Calculated properties

Formula  Symmetry  Case  Functional  Result  measured
NiAs-type niobium(II) sulfide  -  +1% isotropic strain within the (0001) plane  r2SCAN  volume 16 Å³/atom  unstrained NbS (P63/mmc): volume = 15.42 Å³/atom (diffraction)
ordered In1.5Al0.5O3  R3, no. 146  -  LDA  G_Hill 81.87 GPa; Young's modulus (Voigt–Reuss–Hill average) 215.1 GPa; elastic modulus C11 342.7 GPa; elastic modulus C12 168.5 GPa; elastic modulus C13 122.3 GPa  -
HfSn3Se8  P-3m1  -  r2SCAN  calculated band-gap energy 0.3 eV  -
GaAl4P3As2  Imm2, no. 44  -  PBE  calculated Eg (direct) 1.467 eV  -
InB3N3P  P3m1, no. 156  -  PBE+D3(BJ)  density of states within about 0.2 eV of the Fermi energy 0.257 states/eV per atom  -
WMoS2Se2  P3m1, no. 156  -  SevenNet-l3i5+D3(BJ) (machine-learned potential)  volume 18 Å³/atom  -
HgCdSe2  P3m1  +1.5% shear strain between [1-100] and [0001]  PET-OMAD-S+D3(BJ) (machine-learned potential)  total energy per atom referenced to zero strain 0.200 meV atom⁻¹; τ 0.155 GPa  -
InGa3Al2N6  Cm, no. 8  ε = +2% along [010], all other strain components zero  HSE06@PBE  calculated band-gap energy 3.0 eV  -
Ni3Cu3Sn2  R-3m  -  PBEsol  density of states within about 0.2 eV of the Fermi energy 0.436 states/eV per atom  -
Hf4ZrC2N3  Imm2  +3% biaxial strain in the (001) plane  PET-OMat-S (machine-learned potential)  total energy per atom referenced to zero strain 32.40 meV atom⁻¹; average in-plane normal stress (+ tensile, − compressive) 13.91 GPa  -
β-trigermanium tetranitride  -  relaxed from P63  HSE06@PBE  calculated Eg (direct) 3.601 eV  -
Pt2TeSe3  P2/m  -1% biaxial strain in the (001) plane  r²SCAN+D3(BJ)  unit cell dimension a 6.537 angstrom; lattice parameter b 3.777 angstrom; unit cell dimension c 10.67 angstrom; density 9.515 g/cm3; mean NN distance 2.536 angstrom; shortest Pt nearest-neighbour distance 2.500 angstrom  -
ZrSi2-type hafnium digermanide  -  -1% isotropic strain within the (001) plane  PBEsol  volume 17 Å³/atom  unstrained HfGe2 (Cmcm): volume = 18.03 Å³/atom (diffraction)
Sn2CGe  R3m, no. 160  -  SevenNet-l3i5 (machine-learned potential)  elastic modulus C11 136.3 GPa; elastic modulus C12 64.51 GPa; elastic modulus C13 16.96 GPa; elastic modulus C33 40.75 GPa; elastic modulus C44 -3.71 GPa  -
MoCoNiCu  I-4m2  +0.75% shear strain between [110] and [001]  PET-MAD-S 1.6 (machine-learned potential)  total energy per atom referenced to zero strain 0.212 meV atom⁻¹; τ 0.831 GPa  -
MnSiN2  Pna21  spins ferromagnetic  PBEsol  volume 11 Å³/atom  MnSiN2 (Pna21): volume = 10.89 Å³/atom (diffraction)